Calculated properties

formula & space group & system & functional & remark & result & lab value \\
\hline
Fe4 Hf1 Zr1 & F4̄3m, no. 216 & on the lattice of HfFe4Pd & DFT (PBEsol) & - & calculated energy band gap 0.00 eV & - \\
iodine pentafluoride & Cmc2₁, no. 36 & at 1 GPa & GW (G0W0@r²SCAN) & - & calculated direct band gap 8.706 eV & - \\
As1 Mn1 O1 Rh1 & Pmmn, no. 59 & spins up-down-up-down & DFT-LDA & - & maximum local spin moment 2.953 μB & - \\
Ti4FeAu3 & P4/mmm & -1.5% biaxial strain in the (110) plane & r2SCAN meta-GGA & - & out-of-plane strain ε_⊥ for the (110) orientation 1.901 % & - \\
IrMn7 & Fm-3m & +1% uniaxial strain along [001], other dimensions held & DFT (PBEsol) & doubtful & magnetization M 0.03 μ_B/atom & - \\
Al1 Ni3 U2 & P6₃/mmc, no. 194 & +2.4% uniaxial strain along [11-20] & r2SCAN meta-GGA & doubtful & volume 15.3 Å³/atom & - \\
Ca1 F4 Mg1 & Cmcm, no. 63 & - & PET-MAD-S 1.6 (machine-learned potential) & - & heat of formation -3.96 eV per atom & - \\
Nb2CSb MAX phase & P63/mmc & - & HISS & - & volume 15.5 Å³/atom & - \\
cesium hexachloroniobate(V) & F4̄3m, no. 216 & - & DFT (PBEsol) & - & ν_VRH 0.338; longitudinal sound speed in the polycrystalline material 1.767 km/s; isotropic aggregate V_S 0.875 km/s; Debye characteristic temperature from elastic data 90.59 K & - \\
Cu1 In2 Li1 Se4 & I4̄2m, no. 121 & - & HSE06 hybrid DFT & - & calculated direct band gap 1.335 eV & Cu1 In2 Li1 Se4 (alloy, I-42d): band gap = 1.5 eV \\
Co2 Cu5 & R3̄m, no. 166 & - & optPBE-vdW & - & magnetization M 0.45 μ_B/atom & - \\
Mg1 Rh1 Sc2 & P4/mmm, no. 123 & - & DFT (PBEsol) & - & heat of formation -0.51 eV per atom & - \\
Hf5Cd4Al & P4/mmm & +1% biaxial strain in the (001) plane & DFT (PBEsol) & - & density of states within about 0.2 eV of the Fermi energy 0.887 states/eV per atom; mean in-plane stress (negative in compression) 1.077 GPa & - \\
Na2 Nb1 S4 V1 & P6̄m2, no. 187 & - & r2SCAN meta-GGA & - & bulk modulus K 82 GPa & - \\
Au4 Mn1 Te4 & I4̄2m, no. 121 & - & AM05 & - & density of states within about 0.2 eV of the Fermi energy 0.424 states/eV per atom; spin polarisation in the vicinity of the Fermi level 29.14 %; maximum local spin moment 3.879 μB & - \\
Ge2SnO4 & C2/m & - & DFT (PBEsol) & - & calculated direct band gap 1.888 eV & - \\
Mn1 Se3 V1 & P2₁/m, no. 11 & - & HSE06 hybrid DFT & - & density of states within about 0.2 eV of the Fermi energy 0.089 states/eV per atom; maximum local spin moment 3.939 μB & - \\
O5 Pb2 Sc2 & P4/mmm, no. 123 & on the lattice of Ba2Sc2O5 & HSE06 hybrid DFT & - & calculated direct band gap 1.833 eV; hole conductivity effective mass (directional harmonic mean) 0.787 mₑ & - \\
S1 Se1 Sn4 Te2 & P4/mmm, no. 123 & - & SevenNet-l3i5 (machine-learned potential) & - & modulus of rigidity (Hill average) 20.61 GPa; Hill Young's modulus E_H 53.34 GPa; single-crystal elastic constant C11 70.37 GPa; single-crystal elastic constant C12 45.83 GPa; single-crystal elastic constant C13 13.58 GPa; single-crystal elastic constant C33 102.1 GPa & - \\
tungsten phosphide & P6₃/mmc, no. 194 & - & AM05 & doubtful: it includes the strain energy of another functional's geometry & heat of formation 0.29 eV per atom & - \\
N4 Nb7 Ta1 & P3m1, no. 156 & - & HSE12s & - & density of states within about 0.4 eV of the Fermi energy 0.354 states/eV per atom & - \\
Ge2 Pt3 Si1 Ti3 & Imm2, no. 44 & - & r²SCAN+rVV10 & doubtful: it includes the strain energy of another functional's geometry & heat of formation -1.01 eV per atom & - \\
Ca2 Cr1 O6 V1 & C2/m, no. 12 & - & MACE-MPA-0+D3(BJ) (machine-learned potential) & - & volume 11.0 Å³/atom & - \\
Nb4 Ta5 & I4/mmm, no. 139 & +3% uniaxial strain along [001], other dimensions held & r2SCAN meta-GGA & - & mean nearest-neighbour distance 2.879 Å; shortest Nb–X distance (X in the first shell) 2.863 Å; distance from niobium to the furthest atom in its first coordination sphere 2.905 Å & - \\